Task: estimate the r2SCAN result for Li substituting for Hg in Cd5HgS3Se3 (P3m1) (1 in 4).
Answer: unit cell dimension a 4.229 Å, lattice constant c 20.83 Å, average distance from the impurity site to the 4 nearest atoms 2.519 Å and lattice volume change on a per-atom basis -1.165 %

Task: estimate the r2SCAN result for MoCoGe4 (No. 26).
Answer: unit cell dimension a 3.455 Å, cell length b 8.090 Å and lattice constant c 6.354 Å

Task: estimate the r2SCAN result for MnCoGe (No. 62).
Answer: unit cell dimension a 5.906 Å, cell length b 3.824 Å, lattice constant c 6.893 Å, crystal density 7.957 g/cm3, mean NN distance 2.402 Å and min. internuclear distance 2.302 Å
In the lab, MnCoGe (Pnma) shows a = 5.966, b = 3.822, c = 7.059 Å (295 K, X-ray powder diffraction, on the paper's own axes).

Task: estimate the r2SCAN result for SrLaIr2Ge4 (No. 38).
Answer: unit cell dimension a 4.343 Å, cell length b 4.470 Å, lattice constant c 17.36 Å, crystal density 8.884 g/cm3, mean NN distance 2.648 Å and min. internuclear distance 2.396 Å

Q: What does r2SCAN give for Mo_Fe in Nb2V3Fe (No. 166) (1 of 4 replaced)?
A: The unit cell dimension a is 5.054 Å, the lattice constant c is 12.01 Å, the average distance from the impurity site to the 6 nearest atoms is 2.541 Å and the lattice volume change on a per-atom basis is 1.995 %.

Task: estimate the r2SCAN result for SrPdAg (No. 74).
Answer: unit cell dimension a 5.582 Å, cell length b 5.834 Å, lattice constant c 8.021 Å, crystal density 7.677 g/cm3, mean NN distance 2.982 Å and average distance d_avg from Sr to the 16 nearest atoms 3.377 Å

Q: What does r2SCAN+D3(BJ) give for Br_Te in tetradymite-type Sb2SeTe2 (No. 166) (1 of 14 replaced)?
A: The unit cell dimension a is 4.238 Å, the lattice constant c is 30.13 Å, the average distance from the impurity site to the 3 nearest atoms is 3.105 Å and the lattice volume change on a per-atom basis is 0.465 %.

Q: What does r2SCAN give for Cd_Al in CaAl2B2O7 (No. 155) (1 of 8 replaced)?
A: The unit cell dimension a is 4.816 Å, the lattice constant c is 23.81 Å, the average distance from the impurity site to the 4 nearest atoms is 2.106 Å and the lattice volume change on a per-atom basis is 1.552 %.

Task: estimate the r2SCAN+D3(BJ) result for Sb_S (site 3 of 3) in WMoS3Se (No. 26) (1 of 12 replaced).
Answer: unit cell dimension a 3.216 Å, cell length b 5.562 Å, lattice constant c 12.86 Å, average distance from the impurity site to the 3 nearest atoms 2.758 Å and lattice volume change on a per-atom basis 3.119 %

Q: What does PBEsol give for Ga substituting for Co (next to 7 Si) in Ru3Co5Si8 (R3) (1 in 10)?
A: The unit cell dimension a is 6.416 Å, the lattice constant c is 15.76 Å, the average distance from the impurity site to the 7 nearest atoms is 2.573 Å and the lattice volume change on a per-atom basis is 1.624 %.

Task: estimate the HSE06 result for Rb2AuCl (No. 166).
Answer: unit cell dimension a 4.836 Å and lattice constant c 24.24 Å

Task: estimate the r2SCAN result for Mg2HgZnSe4 (No. 121).
Answer: unit cell dimension a 5.962 Å and lattice constant c 11.72 Å

Q: What does r2SCAN give for Sr2IrGe (No. 160)?
A: The unit cell dimension a is 4.289 Å and the lattice constant c is 24.92 Å.

Task: estimate the r2SCAN result for Ni_Ge in Mn2Ge (No. 194) (1 of 12 replaced).
Answer: unit cell dimension a 4.268 Å, lattice constant c 5.324 Å, average distance from the impurity site to the 11 nearest atoms 2.664 Å and lattice volume change on a per-atom basis 2.109 %

Task: estimate the PBEsol result for CrRhPt14 (P4/mmm).
Answer: unit cell dimension a 5.504 Å and lattice constant c 7.800 Å

Q: What does r2SCAN give for Si_N (site 2 of 2) in Y5ScN6 (No. 12) (1 of 24 replaced)?
A: The unit cell dimension a is 5.978 Å, the cell length b is 10.35 Å, the lattice constant c is 5.971 Å, the average distance from the impurity site to the 6 nearest atoms is 2.632 Å and the lattice volume change on a per-atom basis is 2.700 %.

Task: estimate the r2SCAN result for Ga_In in chalcopyrite AgInS2 (No. 122) (1 of 10 replaced).
Answer: unit cell dimension a 5.880 Å, lattice constant c 11.24 Å, average distance from the impurity site to the 4 nearest atoms 2.297 Å and lattice volume change on a per-atom basis -1.348 %

Task: estimate the PBEsol result for SrCoGe2 (R-3m).
Answer: unit cell dimension a 3.991 Å, lattice constant c 16.91 Å, crystal density 6.233 g/cm3, mean NN distance 2.590 Å and min. internuclear distance 2.416 Å

Q: What does r2SCAN give for Li substituting for Ir in Nb3Ir (Pm-3n) (1 in 8)?
A: The unit cell dimension a is 5.150 Å, the average distance from the impurity site to the 12 nearest atoms is 2.897 Å and the lattice volume change on a per-atom basis is 0.001 %.

Task: estimate the PBEsol result for Cs2IrOCl5 (Cmcm).
Answer: unit cell dimension a 7.037 Å, cell length b 16.41 Å and lattice constant c 8.634 Å

Q: What does r2SCAN give for Ga substituting for Al (site 4 of 4) in TiAg2Al9 (P4/mmm) (2.78% Ga)?
A: The unit cell dimension a is 3.967 Å, the lattice constant c is 12.37 Å, the average distance from the impurity site to the 12 nearest atoms is 2.870 Å and the lattice volume change on a per-atom basis is 0.117 %.

Q: What does r2SCAN give for Ti3SiN2 (No. 194)?
A: The unit cell dimension a is 2.970 Å and the lattice constant c is 17.76 Å.

Task: estimate the r2SCAN result for Fe2NiAs (I4/mmm).
Answer: unit cell dimension a 3.529 Å and lattice constant c 7.816 Å

Task: estimate the r2SCAN result for Pt_Pd in MnFe2Pd2Ni7 (No. 115) (1 of 8 replaced).
Answer: unit cell dimension a 3.618 Å, lattice constant c 10.83 Å, average distance from the impurity site to the 12 nearest atoms 2.583 Å and lattice volume change on a per-atom basis 0.092 %